PBEsol predicts that AlB2-type HfB2 in P6/mmm (-0.8% uniaxial strain along [0001]) has a density of states within about 0.2 eV of the Fermi level of 0.102 states/eV per atom, a Drude plasma energy (mean over directions) of 4.697 eV, a Drude plasma energy (in the basal plane) of 4.811 eV, a Drude plasma energy (along c) of 4.461 eV, a resistivity times mean free path, ρλ (mean over directions) of 22.05 10⁻¹⁶ Ω m² and a resistivity times mean free path, ρλ (in the basal plane) of 20.91 10⁻¹⁶ Ω m².
r2SCAN gives fluorite-type NbH2 in No. 225 (+2.4% uniaxial strain along [001], other dimensions held) a density of states within about 0.2 eV of the Fermi level of 0.333 states/eV per atom, a mean Fermi velocity of 5.455 10⁵ m/s, a Drude plasma energy (mean over directions) of 5.935 eV, a Drude plasma energy (in the basal plane) of 5.823 eV, a Drude plasma energy (along c) of 6.152 eV and a resistivity times mean free path, ρλ (mean over directions) of 8.279 10⁻¹⁶ Ω m².
r2SCAN gives YNi2B2C in No. 139 (-3% biaxial strain in the (001) plane) a density of states within about 0.2 eV of the Fermi level of 0.459 states/eV per atom, a Drude plasma energy (mean over directions) of 4.891 eV, a Drude plasma energy (in the basal plane) of 4.875 eV, a Drude plasma energy (along c) of 4.922 eV, a resistivity times mean free path, ρλ (mean over directions) of 9.404 10⁻¹⁶ Ω m² and a resistivity times mean free path, ρλ (in the basal plane) of 9.736 10⁻¹⁶ Ω m². Experimentally, unstrained YNi2B2C (I4/mmm) has a plasma energy of 4.25 eV (by reflectance and electron energy loss) and a plasma energy of 4.25 eV (reflectance and EELS).
PBE predicts that C15 HfW2 in No. 227 has a density of states within about 0.2 eV of the Fermi level of 0.413 states/eV per atom.
AM05 predicts that Ni2C in I4/mcm (on the lattice of Ni2B) has a density of states within about 0.2 eV of the Fermi level of 0.539 states/eV per atom.
WC predicts that Li2PdSb in No. 216 (on the lattice of Li2PdAl) has a density of states within about 0.2 eV of the Fermi level of 0.269 states/eV per atom and a mean Fermi velocity of 8.853 10⁵ m/s.
PBEsol gives B1 CdO (+0.75% biaxial strain in the (111) plane) (remark: doubtful) a density of states within about 0.2 eV of the Fermi level of 0.045 states/eV per atom.
PBEsol gives Cu3Au-type HfRh3 (-3.6% biaxial strain in the (001) plane) a density of states within about 0.2 eV of the Fermi level of 0.857 states/eV per atom, a mean Fermi velocity of 4.518 10⁵ m/s, a Drude plasma energy (mean over directions) of 6.235 eV, a Drude plasma energy (in the basal plane) of 6.366 eV, a Drude plasma energy (along c) of 5.965 eV and a resistivity times mean free path, ρλ (mean over directions) of 6.895 10⁻¹⁶ Ω m².
PBEsol gives Ge3C in No. 115 a density of states within about 0.2 eV of the Fermi level of 0.111 states/eV per atom, a shear modulus (Hill average) of 64.41 GPa, a Young's modulus (Hill average) of 159.5 GPa, an elastic constant C11 of 175.8 GPa, an elastic constant C12 of 59.62 GPa and an elastic constant C13 of 65.30 GPa.
PBE gives β-LiAl in No. 227 (-2% biaxial strain in the (001) plane) a density of states within about 0.2 eV of the Fermi level of 0.176 states/eV per atom, a mean Fermi velocity of 5.714 10⁵ m/s, a Drude plasma energy (mean over directions) of 3.124 eV, a Drude plasma energy (in the basal plane) of 2.998 eV, a Drude plasma energy (along c) of 3.362 eV and a resistivity times mean free path, ρλ (mean over directions) of 31.83 10⁻¹⁶ Ω m².
PBE predicts that sudburyite (PdSb) in P63/mmc has a density of states within about 0.2 eV of the Fermi level of 0.476 states/eV per atom and a mean Fermi velocity of 7.596 10⁵ m/s.
r2SCAN gives hcp Ag a density of states within about 0.2 eV of the Fermi level of 0.264 states/eV per atom, a mean Fermi velocity of 13.82 10⁵ m/s, a Drude plasma energy (mean over directions) of 9.270 eV, a Drude plasma energy (in the basal plane) of 9.293 eV, a Drude plasma energy (along c) of 9.224 eV and a resistivity times mean free path, ρλ (mean over directions) of 8.465 10⁻¹⁶ Ω m². In the lab, Ag (Fm-3m) shows a plasma energy of 9.2 eV (optical constants) and a plasma energy of 9.01 eV (Drude fit by eye to infrared optical constants).
r2SCAN gives SrSi in No. 63 (on the lattice of CaSi) a density of states within about 0.2 eV of the Fermi level of 0.272 states/eV per atom, a mean Fermi velocity of 3.752 10⁵ m/s, a Drude plasma energy (mean over directions) of 2.253 eV and a resistivity times mean free path, ρλ (mean over directions) of 44.56 10⁻¹⁶ Ω m².
RPBE predicts that RuCuAl4 in I422 has a density of states within about 0.2 eV of the Fermi level of 0.493 states/eV per atom.
PBE predicts that LiTiO2 in No. 164 has a density of states within about 0.2 eV of the Fermi level of 0.345 states/eV per atom and a mean Fermi velocity of 4.382 10⁵ m/s.
r2SCAN predicts that ZnIn2 in Fm-3m has a density of states within about 0.2 eV of the Fermi level of 0.349 states/eV per atom, a mean Fermi velocity of 13.50 10⁵ m/s, a shear modulus (Hill average) of 15.15 GPa, a Young's modulus (Hill average) of 41.27 GPa, an elastic constant C11 of 71.89 GPa and an elastic constant C12 of 38.98 GPa.
r2SCAN predicts that rock-salt LaS in No. 225 (+2% biaxial strain in the (001) plane) has a density of states within about 0.2 eV of the Fermi level of 0.588 states/eV per atom, a mean Fermi velocity of 6.829 10⁵ m/s, a Drude plasma energy (mean over directions) of 5.638 eV, a Drude plasma energy (in the basal plane) of 5.545 eV, a Drude plasma energy (along c) of 5.818 eV and a resistivity times mean free path, ρλ (mean over directions) of 11.69 10⁻¹⁶ Ω m².
PBEsol predicts that W2Al3 in No. 139 has a density of states within about 0.2 eV of the Fermi level of 0.493 states/eV per atom, a shear modulus (Hill average) of 63.93 GPa, a Young's modulus (Hill average) of 169.5 GPa, an elastic constant C11 of 188.1 GPa, an elastic constant C12 of 164.4 GPa and an elastic constant C13 of 117.5 GPa.
PBEsol predicts that TaW2Ti in No. 47 has a density of states within about 0.2 eV of the Fermi level of 1.185 states/eV per atom, a mean Fermi velocity of 4.713 10⁵ m/s, a shear modulus (Hill average) of 68.37 GPa, a Young's modulus (Hill average) of 187.0 GPa, a Poisson's ratio (Hill average) of 0.368 and a longitudinal speed of sound in a polycrystal of 4.606 km/s.
PBE gives L12 LaSn3 (remark: doubtful) a density of states within about 0.2 eV of the Fermi level of 0.610 states/eV per atom and a mean Fermi velocity of 6.018 10⁵ m/s.
PBEsol predicts that WNb in No. 221 (on the lattice of WMo) has a density of states within about 0.2 eV of the Fermi level of 0.505 states/eV per atom and a mean Fermi velocity of 9.376 10⁵ m/s.
PBE predicts that rutile-type IrO2 (+1.2% biaxial strain in the (001) plane) has a density of states within about 0.2 eV of the Fermi level of 0.514 states/eV per atom, an energy relative to the unstrained cell of 4.354 meV/atom and a mean in-plane stress, positive in tension of 5.099 GPa.
r2SCAN predicts that ZrNbMoC2 in No. 160 has a density of states within about 0.2 eV of the Fermi level of 0.270 states/eV per atom, a shear modulus (Hill average) of 129.9 GPa, a Young's modulus (Hill average) of 327.6 GPa, an elastic constant C11 of 439.3 GPa, an elastic constant C12 of 103.8 GPa and an elastic constant C13 of 136.2 GPa.
PBE gives ZrTiSi in R3m a density of states within about 0.2 eV of the Fermi level of 0.480 states/eV per atom and a mean Fermi velocity of 2.366 10⁵ m/s.